First-principles data

TaCo4Al5 (space group No. 123) | PBEsol | C33: 270.4 GPa | C44: 146.3 GPa | Poisson's ratio (Voigt–Reuss–Hill average): 0.246 | longitudinal sound velocity vl (polycrystalline): 6.719 km/s | S-wave velocity of the polycrystalline material: 3.902 km/s | Debye temperature ΘD from the average sound velocity: 559.2 K
PbTa2O2F8 (space group No. 2), lattice fixed to that of PbV2O2F8 | rev-vdW-DF2 | calculated direct band gap: 4.210 eV
Na2LaYSe4 (space group No. 10) | r2SCAN-L | atomic volume: 27 Å³/atom
AgRu (space group No. 221) | RPA@r2SCAN (remark: doubtful: it includes the strain energy of another functional's geometry) | energy relative to the P4/mmm phase: 210.8 meV per atom
ordered BiSbS0.5Te2.5 (space group No. 10), (001) plane strained biaxially by +0.5% | HSE06+D3 | length of lattice vector a: 7.395 Å | b: 4.274 Å | lattice parameter c: 10.44 Å | calculated density: 6.901 g/cm3 | average nearest-neighbor distance ⟨dNN⟩: 3.000 Å | shortest Bi–X distance (X in the first shell): 3.031 Å
C12H16NiO2S8 (space group P-1), at 2 GPa | r2SCAN+D3(BJ) | largest C–ligand distance in the first coordination shell: 1.390 Å | relative change in volume ΔV/V0: -10.76 %
Ca2CoAlO6 (space group No. 12) | vdW-DF2 | density of states within about 0.2 eV of the Fermi energy: 0.468 states/eV per atom | spin polarization ratio near the Fermi energy: -98.06 % | maximum local spin moment: 1.076 μ_B
4H-ZnS (space group No. 186), (11-20) plane strained biaxially by +1% | PBEsol | atomic volume: 19 Å³/atom; vs measured: unstrained ZnS (4-layer polytype, P63mc): volume 19.81 Å³/atom (diffraction)
V2MnPd9 (space group No. 123) | LDA | magnetization M: 0.5 Bohr magnetons per atom
Rb2AgAsF6 (space group No. 225) | HSE06+BSE | binding energy Eb of the lowest-energy direct exciton: 1.746 eV | spectral position of the lowest-energy bright exciton: 3.760 eV | n(589 nm) with excitonic effects: 1.823
Cu4CoAl5 (space group No. 123), lattice fixed to that of Ir4CoAl5 | PBEsol | average nearest-neighbor distance ⟨dNN⟩: 2.547 Å | average distance from the Cu site to its first coordination shell: 2.685 Å
ZrTi2NbN4 (space group R3m) | PBEsol | density of states within about 0.2 eV of the Fermi energy: 0.427 states/eV per atom
HfSn2S5Se (space group No. 8) | r2SCANh | calculated direct band gap: 1.926 eV
SnTiMoS6 (space group No. 156) | PBEsol | density of states within about 0.2 eV of the Fermi energy: 0.223 states/eV per atom
CuAgB2Se4 (space group No. 82), (001) plane strained biaxially by +1% | HSE06 | calculated band gap: 2.6 eV
C6Cl2N2S4 (space group No. 14), at 8 GPa | rVV10 (remark: without LO-TO splitting) | ω_max(Γ): 1548 cm^-1
BaAgSi6 (space group No. 123) | PET-OMat-S (machine-learned potential) | C44: 21.89 GPa | Poisson's ratio (Voigt–Reuss–Hill average): 0.354 | longitudinal sound velocity vl (polycrystalline): 4.710 km/s | S-wave velocity of the polycrystalline material: 2.237 km/s | Debye temperature ΘD from the average sound velocity: 276.6 K
Hf3Ir2PdZnIn2 (space group No. 38) | r2SCAN | calculated density: 13.59 g/cm3 | average nearest-neighbor distance ⟨dNN⟩: 2.690 Å | length of lattice vector a: 3.240 Å | b: 13.11 Å | lattice parameter c: 7.604 Å | average of the 13 shortest interatomic distances from the Hf site: 3.024 Å
TiPd6Ge6 (space group P6/mmm) | r2SCAN | calculated density: 8.876 g/cm3 | average nearest-neighbor distance ⟨dNN⟩: 2.560 Å | length of lattice vector a: 5.533 Å | lattice parameter c: 7.917 Å | average of the 10 shortest interatomic distances from the Pd site: 2.694 Å
COTe (space group No. 160), at 0.5 GPa | HISS | calculated direct band gap: 4.221 eV | mh* (harmonic average over directions): 1.336 m0
Ag3TlTiS4 (space group No. 215) | WC (remark: doubtful: it includes the strain energy of another functional's geometry) | enthalpy of formation: -0.5 eV atom⁻¹
Al2Te5 (space group No. 36), lattice fixed to that of In2Te5 | HSE06 | calculated direct band gap: 1.619 eV
CoGeF4 (space group No. 15) | HSE06 | calculated band gap: 4.5 eV
Li3TaO4 (space group No. 31), at 7.5 GPa | r2SCAN | conduction-band effective mass: 1.01 m0